formula; space group; system; experiment; theory; remark; result
WMo3N4 (tungsten molybdenum nitride); P-3m1, No. 164; bismuth on the tungsten site, 1-in-4 replacement; -; DFT (PBEsol); -; N(E) within ~0.4 eV of E_F 0.412 states/eV per atom
SrPdCdGa2 intermetallic; Cmme, No. 67; gold on the cadmium site, 1-in-6 replacement; -; DFT (PBEsol); -; energy of substitution -0.46 eV
In2PSb; R3m; -; -; DFT (PBEsol); without LO-TO splitting; highest optical phonon frequency at Γ 293 cm-1
L10 GaMn(110) slab; -; 9.6 Å thick layer; -; DFT-LDA; -; theoretical band gap E_g 0.00 eV
SnO2; P3221; (0001) surface, 10.6 Å film; SnO2 (P42/mnm): ionisation energy 8.6 eV; HSE06@PBE; -; ionisation energy 8.86 eV
TiGeO4(010) slab; Cmmm, No. 65; 9.6 Å thick layer; -; DFT-LDA; -; ionisation energy 7.63 eV
GeBiSbTe4; R3m; sheet, 2 layers; -; vdW-DF-C09; doubtful; CBM depth below vacuum 4.23 eV
NbWS4 (niobium tungsten sulfide); P-6m2, No. 187; phosphorus on the sulfur site (next to 3 W), 6.25% P-doped; -; PBE+D3(BJ); doubtful; N(E) within ~0.4 eV of E_F 0.468 states/eV per atom
indium monotelluride (InTe); R3m, No. 160; 2D sheet, 1 ML; -; PBEsol+D3(BJ); -; CBM depth below vacuum 3.64 eV
Sn2Si6C7Ge; P3m1, No. 156; -; -; DFT (PBEsol); -; N(E) within ~0.4 eV of E_F 0.116 states/eV per atom
KLiHfN2 (potassium lithium hafnium nitride); P-4m2, No. 115; -; -; DFT (PBEsol); -; volume per atom 17.0 Å³ per atom
MgHg4S5 (magnesium mercury sulfide); I-4m2, No. 119; (100) facet, 6.2 Å thick layer; -; PBE+D3; -; CBM depth below vacuum 3.94 eV
Ag16Br4SI11; P3m1; -; -; DFT (PBEsol); -; "theoretical largest spacing between adjacent energy levels near the Fermi level 0.928 eV; theoretical energy gap between occupied and unoccupied states 0.000 eV"
CoAg intermetallic; R-3m, No. 166; (11-20) facet, 8.1 Å thick layer; -; WC; -; "N(E) within ~0.2 eV of E_F 1.184 states/eV per atom; spin polarisation in the vicinity of the Fermi level -69.30 %; maximum site-projected spin moment 1.901 μ_B"
RuCuAl2 intermetallic; Cmme, No. 67; (110) facet, 6.4 Å thick layer; -; DFT (PBE); doubtful: it includes the strain energy of another functional's geometry; surface energy σ 1.60 J/m^2
sulvanite-type Cu3TaS4; P-43m; neutral H interstitial, 32-atom cell; undoped Cu3TaS4 (P-43m): band gap 2.83 eV (powder, optical spectroscopy); r2SCAN meta-GGA; -; "theoretical largest spacing between adjacent energy levels near the Fermi level 1.278 eV; theoretical energy gap between occupied and unoccupied states 0.638 eV"